Computed values

ordered Hg0.25Cd0.75Te (Amm2, orthorhombic)
functional: PET-OMat-S (machine-learned potential)
orientation-averaged phonon thermal conductivity at 300 K: 1.851 W/mK
isotopically pure lattice thermal conductivity κ_pure at 300 K, averaged over x, y and z: 1.862 W/mK

SnV2 (I4/mmm, tetragonal), (100)-plane biaxial strain: -1%
functional: PBEsol+DMFT
largest local d moment surviving at long times in the paramagnet: 0.252 μ_B
largest instantaneous d-electron local moment: 1.923 μ_B
mass enhancement m*/m: 1.354

rhombohedral perovskite GaLaO3, (0001)-plane biaxial strain: +1.2%
functional: GGA-PBEsol
strain-induced change in total energy: 3.829 meV atom⁻¹
average in-plane normal stress (+ tensile, − compressive): 4.314 GPa

tetragonal PtS
functional: r²SCAN
unit-cell parameter a: 3.496 Å
lattice constant c: 6.111 Å
crystal density: 10.10 g/cm3
mean nearest-neighbour (NN) spacing: 2.322 Å
mean nearest-neighbour (NN) distance of sulfur for a coordination number of 4: 2.322 Å
experiment: a = 3.48, c = 6.11 Å (tetragonal, X-ray diffraction), density = 10.04 g/cm³ (300 K)

CaO3Sr2 (P-3m1, trigonal), (0001)-plane biaxial strain: -0.5%
functional: rSCAN
volume: 16 Å³ per atom

AuSe3SrY (Cmcm, orthorhombic)
functional: r²SCAN
m_h* (harmonic average over directions): 0.423 m_e
max. Γ phonon freq. (computed cell): 190.4 cm^-1

K2Li2O4Th (C2/m, monoclinic), (001)-plane biaxial strain: -0.75%
functional: r²SCAN
lowest zone-center optical phonon frequency (negative if imaginary): 90.78 cm^-1
mean high-frequency relative permittivity: 3.035
static refractive index n(0) averaged over directions: 1.742

Na4OBrI (I4mm)
functional: r²SCAN
remark: doubtful
m_h* (harmonic average over directions): 2.477 m_e

Cr3Si-type SiTa3
functional: r2SCAN+D3(BJ)-ATM+SOC
electronic density of states near the Fermi level (within about 0.4 eV): 0.870 states/eV per atom

LaYO4 (Cm), on the lattice of LuYO4
functional: GGA-PBEsol
calculated energy band gap: 3.5 eV

ordered Ga0.5Al0.5SbS3 (R3m, rhombohedral)
functional: DFT-LDA
ΔH_f: -0.6 eV atom⁻¹

Al2GaN3 (P-3m1, trigonal), external pressure of 12 GPa
functional: B3PW91
calculated energy band gap: 5.0 eV
experiment: Al2GaN3 (alloy, P63mc): band gap = 4.87 eV (film, optical transmittance and reflectance)

Hg3ZnSe4 (R3m), +2% biaxial strain in the (11-20) plane
functional: r²SCAN
strain-induced change in total energy: 5.604 meV atom⁻¹
average in-plane normal stress (+ tensile, − compressive): 1.615 GPa

MoTa5 (Cmmm, orthorhombic)
functional: EAM (force field)
polycrystalline shear modulus in the Voigt-Reuss-Hill approximation: 73.86 GPa
Young's modulus (Voigt–Reuss–Hill average): 197.5 GPa
Poisson's ratio ν_H in the Hill approximation: 0.337
isotropic aggregate V_P: 4.366 km s⁻¹
v_t (polycrystal): 2.164 km s⁻¹
elastic Debye temperature θ_D: 278.2 K

ordered Ba0.5Sr0.5Al2S2Se2 (C222, orthorhombic)
functional: PBEsol+D3(BJ)
volume: 25 Å³ per atom

ZrVSi2O7 (C2)
functional: CHGNet 0.3.0 (machine-learned potential)
volume: 12 Å³ per atom

Ag2CdGeTe4 (I-42m)
functional: HSE
ΔH_f: -0.3 eV atom⁻¹

Pd6Te3Se (R3)
functional: PET-OMat-S (machine-learned potential)
v_t (polycrystal): 1.748 km s⁻¹
elastic Debye temperature θ_D: 211.3 K

TeZn (P-3m1, trigonal)
functional: r2SCAN+D3(BJ)
crystal density: 5.698 g/cm3
mean nearest-neighbour (NN) spacing: 2.642 Å
unit-cell parameter a: 4.267 Å
mean bond length between the Zn site and its 7 nearest neighbours: 2.843 Å
experiment: TeZn (zincblende, F-43m): density = 5.65 g/cm³ (300 K)

AuCl2Li (I-42d, tetragonal)
functional: TASK
calculated energy band gap: 2.2 eV

InLiNbRh (F-43m, cubic)
functional: r²SCAN
CBM effective mass: 0.32 m_e

PtSiTi (F-43m, cubic)
functional: AM05
volume: 17 Å³ per atom

PdIn (Pm-3m), +2.25% uniaxial strain along [111], other dimensions held
functional: WC
electronic density of states near the Fermi level (within about 0.2 eV): 0.381 states/eV per atom
mean carrier speed at the Fermi energy: 9.327 10⁵ m/s

GeSi11 (Pmm2)
functional: GGA-PBEsol
ΔH_f: 0.0 eV atom⁻¹